We ran HSE06 on Sc substituting for Ti (10-fold site) in Ti3Cu4 (I4/mmm) (1 in 15) (remark: doubtful: it includes the strain energy of another functional's geometry) and found that its energy of substitution is -0.3 eV.
When Bi2LaY (No. 166) is calculated with r2SCAN, the lattice parameter a is 4.596 Å and the cell parameter along the c axis is 22.44 Å.
When Mo3Nb5 (No. 123) is calculated with SevenNet-0 (machine-learned potential), the shear modulus (VRH average) is 25.98 GPa, the isotropic Young's modulus in the Voigt–Reuss–Hill (VRH) scheme is 74.94 GPa, the C11 is 271.0 GPa, the C12 is 196.6 GPa, the C13 is 189.7 GPa and the C33 is 252.0 GPa.
We ran PBEsol+DMFT on a Pd substitutional on Cr (PdCr) in L12-ordered CrPt3 (with 12.5% palladium) and found that its largest persistent d-electron local moment in the paramagnet is 3.612 μB and its maximum equal-time d-shell moment is 3.836 μB.
We ran r2SCAN+D3(BJ) on INdO (No. 129) and found that its volume per atom is 25 Å³ per atom.
We ran r2SCAN+SOC on an In substitutional on Pd (InPd) (12-fold site) in Ge2Ni2Pd (No. 1) (substitution level 1/6) (remark: doubtful: it includes the strain energy of another functional's geometry) and found that its energy of substitution is 1.6 eV.
We ran SCAN+rVV10 on the (11-20) surface plane of Cu3NiSi2Sr2 (No. 156) (10.2 Å slab) (remark: doubtful: it includes the strain energy of another functional's geometry) and found that its surface formation energy is 1.2 J/m².
When an As substitutional on Al (AsAl) (next to 9 Al and 3 Mn) in Al8Mn5 (No. 160) (substitution level 1/16) is calculated with r2SCAN (remark: doubtful), the DOS near EF (about ±0.4 eV) is 0.545 states/eV per atom, the spin polarization near the Fermi level is -20.31 %, the total magnetization of the cell is 15.33 μB and the largest on-site spin moment is 2.475 μB.
We ran PBEsol on the (001) surface of MnPt3Cu (Cmcm) (3.9 Å film) (remark: not the ground state) and found that its magnetization M is 0.9 Bohr magnetons per atom.
When a Cu substitutional on Zn (CuZn) (site 2 of 3) in AlBa2Sn3Zn4 (No. 21) (substitution level 1/12) is calculated with r2SCAN+rVV10, the DOS near EF (about ±0.4 eV) is 0.300 states/eV per atom.
We ran PBEsol on a Fe substitutional on Mn (FeMn) in AlF5Mn (No. 63) (substitution level 1/6) and found that its total magnetization of the cell is 29 μB and its largest on-site spin moment is 4.279 μB.
We ran PBEsol on magnesium orthovanadate (No. 166) and found that its formation enthalpy is -2.5 eV/atom.
When a Ta substitutional on Y (TaY) in y-yttrium disilicate (substitution level 1/8) is calculated with PBEsol, the calculated largest Eg near the Fermi energy is 4.283 eV and the calculated gap between the highest occupied and lowest unoccupied levels is 0.458 eV.
When Sn substituting for In (site 2 of 2) in Gd3InO6 (R-3) (1 in 4) is calculated with PBEsol, the lattice parameter a is 9.641 Å, the cell parameter along the c axis is 11.11 Å, the average distance from the dopant site to its 6 nearest neighbors is 2.236 Å and the relative change in mean atomic volume is 0.559 %.
We ran HSE06 on an As substitutional on Te (AsTe) in Cd3HgSe2Te2 (No. 35) (substitution level 1/8) and found that its calculated largest Eg near the Fermi energy is 0.796 eV and its calculated gap between the highest occupied and lowest unoccupied levels is 0.000 eV.
We ran rev-vdW-DF2 on AuCa4Zn (No. 123) and found that its calculated energy gap is 0.0 eV.
We ran HISS on the (010) surface of CuCd2InSe4 (Cm) (6.3 Å film) and found that its calculated minimum vertical band gap is 1.795 eV. Experimentally, bulk CuCd2InSe4 (alloy, F-43m) has a band gap of 1.05 eV.
We ran HSE12s on the (001) surface plane of calcium hexafluorotitanate (No. 225) (12.3 Å slab) and found that its valence band maximum below the vacuum level is 11.4 eV.
When an Ag substitutional on Pd (AgPd) in Cu13Pd2 (No. 2) (substitution level 1/4) is calculated with HSE06, the DOS near EF (about ±0.4 eV) is 0.237 states/eV per atom.
We ran HISS on GaMg14Zn (No. 187) and found that its DOS near EF (about ±0.4 eV) is 0.306 states/eV per atom.
When CdPd6Pt2Zn3 (No. 107) is calculated with PET-OMat-S (machine-learned potential), the formation enthalpy is -0.4 eV/atom.
We ran r2SCAN+SOC on triclinic iridium ditelluride and found that its DOS near EF (about ±0.4 eV) is 0.380 states/eV per atom.
We ran HSE06 on As substituting for Co in Co2AlSi2 (P-3m1) (8.33% As) and found that its DOS near EF (about ±0.4 eV) is 0.167 states/eV per atom.
When the (100) surface plane of Cu2Sc2Zn3 (No. 12) (12.5 Å slab) is calculated with HSE12s, the vacuum work function is 3.4 eV.
When SnTa2 (No. 139) is calculated with r2SCAN, the DOS near EF (about ±0.2 eV) is 0.393 states/eV per atom and the avg. Fermi velocity vF is 5.366 10⁵ m/s.
We ran LDA on a Cl substitutional on Te (ClTe) in skippenite (Bi2Se2Te) (substitution level 1/7) (remark: doubtful) and found that its energy of substitution is -1.0 eV.
We ran MS1 on the (110) surface plane of magnesium cyanamide (No. 122) (6.3 Å slab) and found that its calculated minimum vertical band gap is 4.888 eV.
We ran N12 on Hg2STe3Zn2 (No. 1) and found that its volume per atom is 29 Å³ per atom.
When a slab cut parallel to the (110) plane of MnRhZr2 (approx. thickness 11 Å, Ni instead of the outermost Mn) is calculated with r2SCAN, the DOS near EF (about ±0.2 eV) is 0.469 states/eV per atom.
When a slab cut parallel to the (100) plane of AgPt2Zn2 (≈7-Å-thick layer with the outermost Pt substituted by Rh, indices in the ordered crystal's lattice basis) is calculated with LDA, the calculated energy gap is 0.0 eV.
When C5OZr6 (No. 12) is calculated with HSE06 (remark: doubtful: it includes the strain energy of another functional's geometry), the formation enthalpy is -1.4 eV/atom.
We ran PET-OMat-S (machine-learned potential) on Mg2Pd3Zn4 (C2/m) and found that its volume per atom is 15 Å³ per atom.